Computed values

1. FeBi2F8 [C2/m], +1% (001) biaxial strain: r²SCAN0 theoretical Eg 4.23 eV
2. LaCoSn6 [P4/mmm]: PBEsol+DMFT theoretical Eg 0.00 eV
3. Sc2HfTiRu2Co2 [P4mm]: LDA theoretical Eg 0.00 eV
4. Ru7RhNi2 [P3m1]: v2-sregTM theoretical Eg 0.00 eV
5. AgCuZnSiS4 [I-4]: LDA theoretical Eg 0.89 eV
6. Pb3Sn3S4Se2 [P3m1]: CAM-B3LYP (remark: doubtful: it relaxed to a cell whose proportions differ from the given one's by over 8%) theoretical Eg 3.13 eV
7. RuCo [Pmma], same cell size and shape as RuIr: r2SCAN theoretical Eg 0.00 eV
8. C10H16N2O2 [P-1], at 1 GPa: rVV10 theoretical Eg 2.98 eV
9. FeCu2 [Fmmm], +1.5% biaxial strain in the (001) plane, other dimensions held: PBEsol (remark: not the ground state) theoretical Eg 0.00 eV
10. fluorite-type AuIn2, (110) in-plane biaxial strain of +3%, no out-of-plane cell relaxation: HISS+SOC theoretical Eg 0.00 eV [experiment: unstrained AuIn2 (Fm-3m): band gap = 0 eV (a metal, no gap)]
11. Hf5C4O [R-3m], same cell size and shape as Ti5C4O: HSE06 theoretical Eg 0.00 eV
12. Sr2HgPAs [Cmc21]: PBEsol theoretical Eg 0.21 eV
13. PbGe3 [P-4m2], -1% biaxial strain in the (110) plane: WC theoretical Eg 0.00 eV
14. Rb2FeF5 [P4/mmm], +3% [001] uniaxial strain: HSE06 (remark: doubtful: two programs disagree under PBEsol) theoretical Eg 4.69 eV
15. Al5NAs2Sb2 [Cm]: PBEsol theoretical Eg 0.00 eV
16. Ba2AuCuAs2 [P-6m2], at 8 GPa: HSE03 theoretical Eg 0.00 eV